DFT results

With DFT (PBEsol), we obtain for magnesium cadmium telluride (MgCd4Te5) (I-4m2) a θ_D from the mean sound velocity of 162.8 K.

With HSEsol+SOC, we obtain for the Ag-Al compound AgAl (P4mm) a DOS within ~0.2 eV of E_F of 0.295 states/eV per atom.

Calculations on Cs2Li2PtO4 (C2/m) with DFT (PBEsol) (remark: doubtful) yield a harmonic average of the effective mass of holes over crystal directions of 2.451 m₀.

With DFT (LDA), we obtain for Cd2AlNO2 (Cmc2_1) a calculated minimum direct band gap of 0.952 eV.

Calculations on NbZn2Ga (P4/mmm) with DFT (PBEsol) yield a lowest q = 0 optical phonon frequency ν_opt (minus sign if imaginary) of 149.9 cm^-1.

With DFT (LDA), we obtain for Sr2AgAuCo2Si4 (C222) (remark: doubtful: it includes the strain energy of another functional's geometry) a heat of formation of -0.39 eV atom⁻¹.

Calculations on HfGeS (P4/nmm) with DFT (r2SCAN) yield a cell volume per atom of 17.4 A^3/atom. In the lab, it shows a volume of 17.25 Å³/atom (diffraction).

Calculations on CdBi2Te2Se2 (C2) (constrained to the CdIn2Te2Se2 lattice) with mBJ yield a calculated minimum direct band gap of 1.177 eV.

With HSE06+BSE, we obtain for Y2VSbO8 (I-4m2) (constrained to the Y2VAsO8 lattice) a binding energy of the lowest zero-momentum exciton of 2.069 eV, an E_X (lowest bright state) of 3.699 eV and an index of refraction n at a wavelength of 589 nm accounting for electron-hole attraction of 1.984.

With DFT (r2SCAN), we obtain for cesium magnesium thallium fluoride (CsMgTlF4) (I4mm) a heat of formation of -3.05 eV atom⁻¹.

Calculations on Mg3HgS4 (Cmmm) with DFT (PBEsol) yield a lowest q = 0 optical phonon frequency ν_opt (minus sign if imaginary) of 61.98 cm^-1.

With DFT (r2SCAN), we obtain for InAgSSe (R-3m) a density ρ of 5.972 g/cm^3, an avg. NN distance r_NN of 2.633 Å, a unit-cell parameter a of 3.980 Å, a lattice parameter c of 40.58 Å and a mean bond length between the In site and its 7 nearest neighbours of 2.930 Å.

With DFT (r2SCAN), we obtain for lithium barium selenide (Li2BaSe2) (P-3m1) an electron band mass of 0.63 m₀.

With hybrid DFT (HSE06), we obtain for magnesium aluminum hafnium oxide (MgAl2HfO6) (R3) (constrained to the MgGa2HfO6 lattice) a lowest q = 0 optical phonon frequency ν_opt (minus sign if imaginary) of 175.8 cm^-1.

With DFT (r2SCAN), we obtain for barium lead oxide (BaPb2O3) (C2/c) an electron band mass of 0.76 m₀.

With PET-MAD-S 1.6+D3(BJ) (machine-learned potential), we obtain for strontium lutetium silver fluoride (Sr2LuAgF8) (I4/mmm) a compression modulus of 83 GPa.

With DFT (LDA), we obtain for RhSn (P63/mmc) (remark: without LO-TO splitting) a highest-frequency Γ mode without LO–TO splitting of 215 cm^-1.

Calculations on SnGe2Si2 (R3m) with SevenNet-l3i5 (machine-learned potential) yield a compression modulus of 59 GPa.

Calculations on CsClF6 (R-3) (ε_biax = -0.8% in the (0001) plane) with DFT (r2SCAN) (remark: doubtful: two programs disagree under PBEsol) yield a lowest q = 0 optical phonon frequency ν_opt (minus sign if imaginary) of 69.24 cm^-1.

Calculations on beryllium mercury telluride (BeHg2Te3) (Cmc2_1) with PET-OMat-S+D3(BJ) (machine-learned potential) (remark: without LO-TO splitting) yield a highest-frequency Γ mode without LO–TO splitting of 458 cm^-1.

With DD-r2SCANH, we obtain for Li5PS (P4/mmm) a calculated minimum direct band gap of 3.418 eV.

Calculations on La4Sb2S3 (P-3m1) with rVV10 yield a heat of formation of -1.71 eV atom⁻¹.

Calculations on barium bismuth selenide (BaBi2Se4) (R-3m) (constrained to the BaBi2S4 lattice) with r2SCAN+rVV10 (remark: without LO-TO splitting) yield a highest-frequency Γ mode without LO–TO splitting of 198 cm^-1.

Calculations on the Zr-Nb-Re compound ZrNbRe2 (P4/mmm) (+2.25% [100]/[001] shear strain) with HSEsol yield a calculated VBM–CBM gap of 0.00 eV.